Computed values

GeSi4C2 [R3m] was studied in r²SCAN+D3(BJ)-ATM, where its density of states within about 0.4 eV of the Fermi level equals 0.157 states/eV per atom.
TaMoRh2 [P4/mmm] (at 7.5 GPa) was studied in TASK, where its density of states within about 0.4 eV of the Fermi level equals 0.627 states/eV per atom.
In$_3$TiCu$_2$O$_6$ [C2/m, monoclinic] was studied in r²SCAN, where its density of states within about 0.4 eV of the Fermi level equals 0.184 states/eV per atom.
Within HSE12s+SOC, La$_6$GeTe$_3$S$_2$ [C2/m, monoclinic] (-1.2% uniaxial strain along [010]) is found to have a density of states within about 0.4 eV of the Fermi level of 0.377 states/eV per atom.
Pt$_2$S$_3$Te [C2/m, monoclinic] was studied in LDA, where its density of states within about 0.4 eV of the Fermi level equals 0.179 states/eV per atom.
MoNi$_9$Sb$_2$ [P4/mmm, tetragonal] was studied in PBEsol, where its density of states within about 0.4 eV of the Fermi level equals 0.948 states/eV per atom.
Within LDA, SnSi$_4$C [P3m1, trigonal] (-3% biaxial strain in the (0001) plane) is found to have a density of states within about 0.4 eV of the Fermi level of 0.243 states/eV per atom.
NbSi$_5$C$_6$ [P-4m2, tetragonal] was studied in HLE17, where its density of states within about 0.4 eV of the Fermi level equals 0.261 states/eV per atom.
Hf3V4N7 [C2/m] was studied in PBEsol, where its density of states within about 0.4 eV of the Fermi level equals 0.377 states/eV per atom.
Within GFN1-xTB (tight binding), AgCuAuI$_2$Br$_2$ [Aem2, orthorhombic] (remark: doubtful: it relaxed to a cell whose proportions differ from the given one's by over 8%) is found to have a density of states within about 0.4 eV of the Fermi level of 1.495 states/eV per atom, a shear modulus (Hill average) of 6.64 GPa, a Young's modulus (Hill average) of 17.64 GPa, a highest zone-centre vibration of the computed cell of 194.8 cm⁻¹, an energy relative to the C2 order of 2.276 meV/atom and a Poisson's ratio (Hill average) of 0.328.
Within PBEsol, Ta$_{11}$Cr [Cmmm, orthorhombic] (at 16 GPa) is found to have a density of states within about 0.4 eV of the Fermi level of 1.170 states/eV per atom.
Within HSEsol, TaNb₂ReS₈ [P6̄m2] is found to have a density of states within about 0.4 eV of the Fermi level of 0.466 states/eV per atom.
Within LDA, TaCo$_2$B [P2$_1$/c, monoclinic] is found to have a density of states within about 0.4 eV of the Fermi level of 0.823 states/eV per atom.
Within rev-vdW-DF2, Pt$_3$ZrTeSe$_7$ [P3m1, trigonal] (+1.5% uniaxial strain along [11-20]) is found to have a density of states within about 0.4 eV of the Fermi level of 0.319 states/eV per atom, an energy relative to the unstrained cell of 1.727 meV/atom and a uniaxial stress, positive in tension of 1.616 GPa.
Within PBEsol, Ni5Cu3In4 [P3m1] (at 8 GPa) is found to have a density of states within about 0.4 eV of the Fermi level of 0.518 states/eV per atom.
PtBiS [P2$_1$3, cubic] was studied in WC, where its density of states within about 0.4 eV of the Fermi level equals 0.442 states/eV per atom.
Within PBEsol, Ni$_6$InGaN [P4$_2$/mmc, tetragonal] is found to have a density of states within about 0.4 eV of the Fermi level of 0.627 states/eV per atom and an energy relative to the F-43m order of -12.01 meV/atom.
Within r²SCAN, In$_4$CuO$_7$ [C2/m, monoclinic] (at 16 GPa) is found to have a density of states within about 0.4 eV of the Fermi level of 0.060 states/eV per atom.
Within WC, Ga$_7$Bi$_3$As$_2$Sb$_2$ [R3m, rhombohedral] is found to have a density of states within about 0.4 eV of the Fermi level of 0.091 states/eV per atom.
WFeRu$_6$ [P4/mmm, tetragonal] was studied in r²SCAN (remark: not the ground state), where its density of states within about 0.4 eV of the Fermi level equals 1.102 states/eV per atom and its largest spin moment on one atom equals 2.941 μB.
Cr3Se4 [P-1] was studied in PBEsol, where its density of states within about 0.4 eV of the Fermi level equals 0.498 states/eV per atom and its largest spin moment on one atom equals 2.681 μB. As measured, Cr3Se4 (C2/m) has an ordered moment of 4 μB (for Cr, 4.2 K, Cr I site).
TiNb$_2$Ru$_4$Al [R3m, rhombohedral] (R3m order with 50% unlike pairs) was studied in HSE06, where its density of states within about 0.4 eV of the Fermi level equals 0.264 states/eV per atom.
MnFeCo$_3$Ni$_3$ [Cccm, orthorhombic] (+2% biaxial strain in the (001) plane, other dimensions held) was studied in r²SCAN, where its density of states within about 0.4 eV of the Fermi level equals 0.692 states/eV per atom, its spin polarisation near the Fermi level equals -58.18 %, its largest spin moment on one atom equals 3.604 μB, its energy relative to the unstrained cell equals 11.46 meV/atom and its mean in-plane stress, positive in tension equals 7.739 GPa.
SnMoS$_4$ [Pmma, orthorhombic] was studied in rev-vdW-DF2, where its density of states within about 0.4 eV of the Fermi level equals 0.347 states/eV per atom.
paramelaconite (Cu$_4$O$_3$) (-1.5% uniaxial strain along [100]) was studied in r²SCAN, where its density of states within about 0.4 eV of the Fermi level equals 0.169 states/eV per atom, its spin polarisation near the Fermi level equals -8.51 %, its largest spin moment on one atom equals 0.629 μB, its energy relative to the unstrained cell equals 1.140 meV/atom and its uniaxial stress, positive in tension equals -2.069 GPa. As measured, Cu4O3 (I41/amd) has an ordered moment of 0.46 μB (for Cu, on Cu²⁺, the only magnetic site, by neutron diffraction, on a natural single crystal).
Within optB88-vdW, Ti$_3$MoSi$_4$C$_8$ [R3m, rhombohedral] (at 3 GPa) is found to have a density of states within about 0.4 eV of the Fermi level of 0.239 states/eV per atom.
Within r²SCAN+rVV10, Sn$_3$Nb$_2$SSe$_9$ [P3m1, trigonal] is found to have a density of states within about 0.4 eV of the Fermi level of 0.280 states/eV per atom.
Sc6GeTe3Se2 [C2/m] (on the lattice of Y6GeTe3Se2) was studied in PBEsol, where its density of states within about 0.4 eV of the Fermi level equals 0.628 states/eV per atom, its shear modulus (Hill average) equals 28.87 GPa, its Young's modulus (Hill average) equals 68.16 GPa, its Poisson's ratio (Hill average) equals 0.181, its longitudinal speed of sound in a polycrystal equals 3.959 km/s and its transverse speed of sound in a polycrystal equals 2.472 km/s.
Within PBEsol, TaNb$_6$Co$_6$ [R-3m, rhombohedral] (-0.75% biaxial strain in the (10-10) plane) is found to have a density of states within about 0.4 eV of the Fermi level of 1.038 states/eV per atom, an energy relative to the unstrained cell of 2.392 meV/atom and a mean in-plane stress, positive in tension of -3.466 GPa.
Ti$_3$AlC$_2$ MAX phase (-3% biaxial strain in the (11-20) plane) was studied in HSE06, where its density of states within about 0.4 eV of the Fermi level equals 0.216 states/eV per atom, its energy relative to the unstrained cell equals 30.63 meV/atom and its mean in-plane stress, positive in tension equals -13.68 GPa.
VCoSi [Pnma, orthorhombic] (+5.4% shear strain between [100] and [010]) was studied in PBEsol, where its density of states within about 0.4 eV of the Fermi level equals 0.756 states/eV per atom, its energy relative to the unstrained cell equals 17.40 meV/atom and its shear stress equals 8.782 GPa.
Within PBEsol, Ti6Co5Ir [Immm] is found to have a density of states within about 0.4 eV of the Fermi level of 1.067 states/eV per atom, a spin polarisation near the Fermi level of 16.50 % and a largest spin moment on one atom of 0.952 μB.